DFT results

Crystal & Symmetry & System & measured & Functional & Remark & Result \\
\hline
Sr$_2$H$_2$ClBr & P4mm & ε_[100] = +1.6%, uniaxial & - & PET-MAD-S 1.6+D3(BJ) (machine-learned potential) & - & cell volume per atom 20.5 A^3/atom \\
SnSi3O8 & C2/m & +1% biaxial strain in the (010) plane & - & WC & - & calculated band-gap energy 2.99 eV \\
Nb5C2N3 & R-3m & - & - & WC & - & calculated band-gap energy 0.00 eV \\
BaSrZr$_2$O$_6$ & Amm2 & - & - & SCAN & - & calculated minimum direct band gap 4.114 eV \\
wurtzite ZnO & - & +1.5% equibiaxial strain in (0001) & ZnO (P63mc): highest zone-centre phonon = 552 cm⁻¹ (the silent B1 mode, at 10 K, by inelastic neutron scattering, on a single crystal) & DFT-PBEsol & without LO-TO splitting & top zone-centre optical mode 519 1/cm \\
MnCo$_3$ & C2/m & - & - & DFT-PBE & - & crystallographic density D$_x$ 8.794 g/cm^3; avg. NN distance r$_{NN}$ 2.465 Å; a-axis lattice constant 8.270 Å; b-axis lattice constant 2.497 Å; cell parameter along the c axis 4.304 Å; lattice parameter β (conventional cell) 100.1 deg \\
In4TeSe2S & P3m1 & - & - & PBE+D3(BJ) & - & avg. NN distance r$_{NN}$ 2.681 Å; a-axis lattice constant 4.076 Å; cell parameter along the c axis 16.60 Å; mean In-site bond distance (CN = 4) 2.711 Å \\
Zr$_2$CN & P4/mmm & ε_[100] = +1.5%, uniaxial & - & PET-MAD-S 1.6 (machine-learned potential) & - & cell volume per atom 12.7 A^3/atom \\
PbSe & - & sheet & - & PET-OMAD-S (machine-learned potential) & - & lowest optical-branch frequency at the BZ center (negative for an imaginary mode) 139.0 1/cm \\
CdZnTe$_2$ & R3m & - & - & LAK & - & cell volume per atom 33.7 A^3/atom \\
LiZnAuSn & F$\bar{4}$3m & - & - & PET-OMat-S (machine-learned potential) & - & lowest optical-branch frequency at the BZ center (negative for an imaginary mode) 80.40 1/cm \\
ZrHf$_2$NbN$_4$ & Cmmm & ε_[010] = +2.4%, uniaxial & - & DFT-PBE & - & cell volume per atom 11.7 A^3/atom \\
Sn$_2$Ge$_5$Si & Pm & uniaxially strained by +4.5% along [100], zero transverse strain & - & PET-OMAD-S (machine-learned potential) & - & strain-induced change in total energy 14.67 meV atom⁻¹; uniaxial tensile stress (negative in compression) 4.011 GPa \\
wurtzite InSb & - & - & InSb (F-43m): volume = 33.98 Å³/atom (diffraction) & PBE+D3(BJ) & - & cell volume per atom 34.8 A^3/atom \\
TiFePdSi$_2$ & I$\bar{4}$m2 & lattice parameters set to ZrFePdSi$_2$ values & - & DFT (r2SCAN) & - & average DOS within approximately ±0.2 eV of the Fermi level 0.630 states/eV per atom \\
Fe$_3$CoB$_4$ & Pm & -1.5% equibiaxial strain in (001) & - & DFT-PBE & - & distance from cobalt to the furthest atom in its first coordination sphere 2.146 Å; strain perpendicular to the (001) plane 1.742 % \\
CdMg$_3$Se$_2$Te$_2$ & Pm & - & - & HSE06@PBE & - & calculated band-gap energy 1.99 eV \\
Ga2S2Te & I41md & - & - & DFT (LDA) & doubtful & CBM effective mass 0.39 mₑ \\
Ga5P4As & R3m & -1.6% uniaxial strain along [1-100] & GaP0.8As0.2 (alloy, F-43m): smallest direct gap = 2.44 eV (polycrystal, 1e+17 carriers per cm³, 300 K, electroreflectance) & DFT-PBEsol & - & calculated minimum direct band gap 1.256 eV \\
α-CsPbI$_3$ & Pm$\bar{3}$m & under 4 GPa pressure & CsPbI3 (Pnma) at ambient pressure: volume = 44.39 Å³/atom (293 K, diffraction) & PET-MAD-S 1.6+D3(BJ) (machine-learned potential) & - & cell volume per atom 42.5 A^3/atom \\
GaAlAs$_2$ & P$\bar{4}$m2 & lattice parameters set to GaAlP$_2$ values & - & DFT-PBE & - & low-frequency dielectric constant 12.0 \\
trigonal Se & P3121 & - & smallest direct gap = 1.95 eV (at an unstated temperature) & DFT-PBEsol & doubtful: it relaxed to a cell whose proportions differ from the given one's by over 8% & calculated minimum direct band gap 0.294 eV \\
VS2 & - & sheet, +3% uniaxial strain in its plane, at right angles to a shortest lattice vector, other dimensions held & - & DFT (r2SCAN) & - & work function φ 5.67 eV \\
Al3B2P3Sb2 & R3m & at 4 GPa & - & DFT-PBE & - & a-axis lattice constant 3.730 Å; cell parameter along the c axis 47.60 Å; crystallographic density D$_x$ 3.813 g/cm^3; avg. NN distance r$_{NN}$ 2.244 Å; mean first-shell distance at the Al site 2.380 Å \\
Ti$_2$NbTa$_2$C$_5$ & R3m & ε_[0001] = -1%, uniaxial & - & MACE-MPA-0 (machine-learned potential) & - & cell volume per atom 10.8 A^3/atom \\
Hg$_2$SSe & P3m1 & +1.2% equibiaxial strain in (0001) & - & DFT (LDA) & - & strain-induced change in total energy 1.849 meV atom⁻¹; average in-plane stress (tensile positive) 0.933 GPa \\
In$_2$SeS & P$\bar{3}$m1 & - & - & HSE06@PBE & - & calculated band-gap energy 1.23 eV \\
GaAlAsBi & R3m & +0.5% equibiaxial strain in (11$\bar{2}$0) & - & DFT-PBE & - & cell parameter along the c axis 21.29 Å; crystallographic density D$_x$ 5.515 g/cm^3; avg. NN distance r$_{NN}$ 2.573 Å; shortest bond length from Al to its first coordination sphere 2.491 Å; distance from aluminum to the furthest atom in its first coordination sphere 2.713 Å; strain perpendicular to the (11$\bar{2}$0) plane -0.341 % \\
ThCr2Si2-type SrPd2Sb2 & I4/mmm & +1.5% biaxial strain in the (001) plane & unstrained SrPd2Sb2 (ThCr2Si2 type, I4/mmm): band gap = 0 eV (a metal, no gap) & DFT (r2SCAN) & - & calculated band-gap energy 0.00 eV \\
InN & P-6m2 & - & - & LAK & - & average DOS within approximately ±0.2 eV of the Fermi level 0.046 states/eV per atom; relative energy vs. the wurtzite polymorph 634.9 meV atom⁻¹ \\
Mg3Pd3As4 & P-43m & -0.8% uniaxial strain along [111] & - & MACE-MPA-0 (machine-learned potential) & - & strain-induced change in total energy -0.020 meV atom⁻¹; uniaxial tensile stress (negative in compression) -0.068 GPa \\
cubic AlF$_3$ & - & -2% equibiaxial strain in (001) & unstrained AlF3 (R-3c): band gap = 11.0 eV (approximate value) & GW (G0W0 from PBE) & - & calculated band-gap energy 12.64 eV \\